crystal  space group  case  method  remark  result  measured
ReS3SeTa  P3m1  -  DFT-LDA  -  mean density of states in a window of roughly ±0.2 eV centred on EF 0.736 states/eV per atom  -
As2HfRu2  I4/mmm  at the lattice parameters of HfRu2P2  r2SCAN meta-GGA  -  mean density of states in a window of roughly ±0.2 eV centred on EF 0.322 states/eV per atom  -
Al2AuZr  P4/mmm  at the lattice parameters of ZrAuGa2  HSE06 hybrid DFT  -  mean density of states in a window of roughly ±0.2 eV centred on EF 0.325 states/eV per atom; average electron speed at the Fermi level 7.176 10⁵ m/s  -
GaLa2Rh  P4/mmm  -  WC  -  mean density of states in a window of roughly ±0.2 eV centred on EF 0.806 states/eV per atom; average electron speed at the Fermi level 4.055 10⁵ m/s  -
AlCo2Fe  Fm-3m  (001) biaxial strain, ε = -2%  LDA (VWN)  -  mean density of states in a window of roughly ±0.2 eV centred on EF 0.422 states/eV per atom; average electron speed at the Fermi level 4.288 10⁵ m/s; spin polarization ratio near the Fermi energy 6.36 %; maximum site-projected spin moment 2.634 μ_B  CoFe0.5Al0.5 (Pm-3m): ordered moment 2.68 μB (film, 10 nm, for Fe, 300 K, XMCD sum rules)
Al3CuNi2  Cmmm  pressure: 5 GPa  HISS  -  mean density of states in a window of roughly ±0.2 eV centred on EF 0.189 states/eV per atom  -
MoAs  P-6m2  -  DFT (PBEsol)  -  mean density of states in a window of roughly ±0.2 eV centred on EF 0.451 states/eV per atom; average electron speed at the Fermi level 5.519 10⁵ m/s; isotropic shear modulus μ (Hill approximation) 116.1 GPa; VRH Young's modulus 292.4 GPa; c11 293.8 GPa; c12 115.8 GPa  -
D03 Mg3Y  -  -  DFT (PBEsol)  doubtful: the k-mesh, or the interpolation on it, may be too coarse  mean density of states in a window of roughly ±0.2 eV centred on EF 0.468 states/eV per atom; average electron speed at the Fermi level 6.318 10⁵ m/s  -
Cu3Mn  R-3m  -  HSE06 hybrid DFT  not the ground state  mean density of states in a window of roughly ±0.2 eV centred on EF 0.298 states/eV per atom; spin polarization ratio near the Fermi energy -26.32 %; maximum site-projected spin moment 4.320 μ_B  -
AuCu3-type lanthanum tristannide  -  -  r2SCAN meta-GGA  doubtful  mean density of states in a window of roughly ±0.2 eV centred on EF 0.565 states/eV per atom  -
Lu2PtPd  Fm-3m  -  r2SCAN meta-GGA  -  mean density of states in a window of roughly ±0.2 eV centred on EF 0.476 states/eV per atom; isotropic shear modulus μ (Hill approximation) 42.86 GPa; VRH Young's modulus 115.1 GPa; c11 175.0 GPa; c12 95.36 GPa; c44 45.03 GPa  -
Al2Fe3Sn  P-3m1  -  HSE06 hybrid DFT  -  mean density of states in a window of roughly ±0.2 eV centred on EF 0.257 states/eV per atom; spin polarization ratio near the Fermi energy -39.95 %; maximum site-projected spin moment 2.714 μ_B  -
Ag5CaSi  P4/mmm  at the lattice parameters of CaPd5Si  optB88-vdW  -  mean density of states in a window of roughly ±0.2 eV centred on EF 0.365 states/eV per atom  -
Hf2Se6Ti  R-3  (0001) biaxial strain, ε = -3%  rVV10  -  mean density of states in a window of roughly ±0.2 eV centred on EF 0.194 states/eV per atom; energy relative to the unstrained structure 18.11 meV per atom; mean biaxial stress (tension positive) -4.007 GPa  -
Sr2SnPbSi  Pm  +1.2% biaxial strain in the (010) plane  r²SCAN+SOC  -  mean density of states in a window of roughly ±0.2 eV centred on EF 0.371 states/eV per atom; energy relative to the unstrained structure 2.397 meV per atom; mean biaxial stress (tension positive) 1.001 GPa  -
Au4BaPt  Cmmm  pressure: 4 GPa  WC  -  mean density of states in a window of roughly ±0.2 eV centred on EF 0.285 states/eV per atom  -
Nb2Pd3  Immm  +1.5% uniaxial strain parallel to [010]  DFT (PBEsol)  -  mean density of states in a window of roughly ±0.2 eV centred on EF 0.711 states/eV per atom; energy relative to the unstrained structure 1.959 meV per atom; uniaxial stress σ (positive in tension) 2.648 GPa  -
MoRh  P4/mmm  -  r2SCAN meta-GGA  -  mean density of states in a window of roughly ±0.2 eV centred on EF 0.489 states/eV per atom; average electron speed at the Fermi level 7.598 10⁵ m/s  -
Pd2B  Pnnm  +2% uniaxial strain along [001], other dimensions held  HSEsol  -  mean density of states in a window of roughly ±0.2 eV centred on EF 0.209 states/eV per atom; energy relative to the unstrained structure 4.183 meV per atom; uniaxial stress σ (positive in tension) 5.165 GPa  -
Y2ZnZr  P4mm  at the lattice parameters of Sc2ZrZn  HSE06 hybrid DFT  -  mean density of states in a window of roughly ±0.2 eV centred on EF 0.953 states/eV per atom; average electron speed at the Fermi level 2.982 10⁵ m/s  -
ordered RuSi0.5Ge1.5  P3m1  at the lattice parameters of Sn2SiGe3  r2SCAN meta-GGA  doubtful: a control may not isolate what it is meant to, or may not be quite as described  mean density of states in a window of roughly ±0.2 eV centred on EF 0.536 states/eV per atom; Drude plasma energy ħω_p averaged over directions 2.822 eV; ħω_p,ab 3.389 eV; intraband plasma frequency ωp (E ∥ c) 0.960 eV; bulk resistivity × MFP, directional mean 26.16 10⁻¹⁶ Ω m²; resistivity–mean free path product in the basal plane 18.64 10⁻¹⁶ Ω m²  -
CrPt4  I4/m  -  r2SCAN meta-GGA  not the ground state  mean density of states in a window of roughly ±0.2 eV centred on EF 1.305 states/eV per atom; spin polarization ratio near the Fermi energy 43.83 %; maximum site-projected spin moment 3.215 μ_B  -
AlCu2Y  R-3m  -  PBEsol+SOC  -  mean density of states in a window of roughly ±0.2 eV centred on EF 0.430 states/eV per atom; average electron speed at the Fermi level 5.959 10⁵ m/s  -
BaZn2GeSi  I4mm  -  DFT (PBEsol)  -  mean density of states in a window of roughly ±0.2 eV centred on EF 0.201 states/eV per atom; isotropic shear modulus μ (Hill approximation) 45.98 GPa; VRH Young's modulus 112.1 GPa; c11 120.6 GPa; c12 32.74 GPa; c13 44.96 GPa  -